Cu2In2Te3S in C2; HSE06 with spin-orbit coupling where it matters, averaged at 300 K, over all directions; average effective mass of holes with the HSE06 hybrid functional 0.48 m_0
ZnAlAsS in Pmn2_1; HSE06 with spin-orbit coupling where it matters, averaged at 300 K, over all directions; average effective mass of holes with the HSE06 hybrid functional 0.41 m_0
Ag2CdGeTe3Se in Cm; HSE06 with spin-orbit coupling where it matters, averaged at 300 K, over all directions; average effective mass of holes with the HSE06 hybrid functional 0.37 m_0
Cd2Ge2AsP3 in C2; HSE06 with spin-orbit coupling where it matters, averaged at 300 K, over all directions; average effective mass of holes with the HSE06 hybrid functional 0.31 m_0
Ca2Cu2HfS5 in C2/m; HSE06 with spin-orbit coupling where it matters, averaged at 300 K, over all directions; average effective mass of holes with the HSE06 hybrid functional 0.79 m_0
CdAlAsSe in R3m; HSE06 with spin-orbit coupling where it matters, averaged at 300 K, over all directions; average effective mass of holes with the HSE06 hybrid functional 0.47 m_0
Ga2GeSe in I-42d; HSE06 with spin-orbit coupling where it matters, averaged at 300 K, over all directions; average effective mass of holes with the HSE06 hybrid functional 0.59 m_0
PtN2 in Pa-3; HSE06 with spin-orbit coupling where it matters, averaged at 300 K, over all directions; average effective mass of holes with the HSE06 hybrid functional 0.39 m_0
Ag2CdSnTe2Se2 in C2; HSE06 with spin-orbit coupling where it matters, averaged at 300 K, over all directions; average effective mass of holes with the HSE06 hybrid functional 0.63 m_0
Ag2BeSnTe4 in I-4, carriers: holes; HSE06 with spin-orbit coupling where it matters, averaged at 300 K, over all directions; average effective mass of holes with the HSE06 hybrid functional 0.48 m_0
BaZnAsF in P4/nmm; HSE06 with spin-orbit coupling where it matters, averaged at 300 K, over all directions; average effective mass of holes with the HSE06 hybrid functional 0.55 m_0
Cd2PCl2 in P21/c; HSE06 with spin-orbit coupling where it matters, averaged at 300 K, over all directions; average effective mass of holes with the HSE06 hybrid functional 0.57 m_0
HfSe2S in P2_1/m; HSE06 with spin-orbit coupling where it matters, averaged at 300 K, over all directions; average effective mass of holes with the HSE06 hybrid functional 1.71 m_0
ZnBeGe2N4 in Pc, carriers: holes; HSE06 with spin-orbit coupling where it matters, averaged at 300 K, over all directions; average effective mass of holes with the HSE06 hybrid functional 1.11 m_0
Cu2ZnGeTe2S2 in C2; HSE06 with spin-orbit coupling where it matters, averaged at 300 K, over all directions; average effective mass of holes with the HSE06 hybrid functional 0.68 m_0
TbMoB4 in Pbam; HSE06 with spin-orbit coupling where it matters, averaged at 300 K, over all directions (remark: without spin-orbit coupling); average effective mass of holes with the HSE06 hybrid functional 0.48 m_0
PtGeS in Pca2_1; HSE06 with spin-orbit coupling where it matters, averaged at 300 K, over all directions; average effective mass of holes with the HSE06 hybrid functional 0.43 m_0
rocksalt BaS in Fm-3m; HSE06 with spin-orbit coupling where it matters, averaged at 300 K, over all directions; average effective mass of holes with the HSE06 hybrid functional 0.95 m_0
CdInPS in R3m; HSE06 with spin-orbit coupling where it matters, averaged at 300 K, over all directions; average effective mass of holes with the HSE06 hybrid functional 0.52 m_0
MgCd2ZnTe4 in I-4; HSE06 with spin-orbit coupling where it matters, averaged at 300 K, over all directions; average effective mass of holes with the HSE06 hybrid functional 0.61 m_0
CuGa3As2Se2 in P-4m2; HSE06 with spin-orbit coupling where it matters, averaged at 300 K, over all directions; average effective mass of holes with the HSE06 hybrid functional 0.57 m_0
chalcopyrite CuGaTe2 in I-42d; HSE06 with spin-orbit coupling where it matters, averaged at 300 K, over all directions; average effective mass of holes with the HSE06 hybrid functional 0.39 m_0; vs measured: CuGaTe2 (I-42d): hole mass 0.65 m_e (powder, doped, 300 K, density-of-states mass from measured Seebeck and Hall data)
BaAs2P in C2/m, carriers: holes; HSE06 with spin-orbit coupling where it matters, averaged at 300 K, over all directions; average effective mass of holes with the HSE06 hybrid functional 0.29 m_0
Zn2SnSiN4 in Pc, carriers: holes; HSE06 with spin-orbit coupling where it matters, averaged at 300 K, over all directions; average effective mass of holes with the HSE06 hybrid functional 1.02 m_0
Nd2S3 in Pnma; HSE06 with spin-orbit coupling where it matters, averaged at 300 K, over all directions (remark: without spin-orbit coupling); average effective mass of holes with the HSE06 hybrid functional 0.77 m_0
SrB2S4 in P2_1/c; HSE06 with spin-orbit coupling where it matters, averaged at 300 K, over all directions; average effective mass of holes with the HSE06 hybrid functional 1.57 m_0
BeGeAsP in Cc; HSE06 with spin-orbit coupling where it matters, averaged at 300 K, over all directions; average effective mass of holes with the HSE06 hybrid functional 0.33 m_0
YCuTe2 in P2/m; HSE06 with spin-orbit coupling where it matters, averaged at 300 K, over all directions; average effective mass of holes with the HSE06 hybrid functional 0.30 m_0
zinc-blende AlP in F-43m; HSE06 with spin-orbit coupling where it matters, averaged at 300 K, over all directions; average effective mass of holes with the HSE06 hybrid functional 0.68 m_0
Cu2CdSnTe3Se in Cm; HSE06 with spin-orbit coupling where it matters, averaged at 300 K, over all directions; average effective mass of holes with the HSE06 hybrid functional 0.47 m_0
BaAgTeF in P4/nmm; HSE06 with spin-orbit coupling where it matters, averaged at 300 K, over all directions; average effective mass of holes with the HSE06 hybrid functional 0.58 m_0
InAl2As3 in Cc; HSE06 with spin-orbit coupling where it matters, averaged at 300 K, over all directions; average effective mass of holes with the HSE06 hybrid functional 0.54 m_0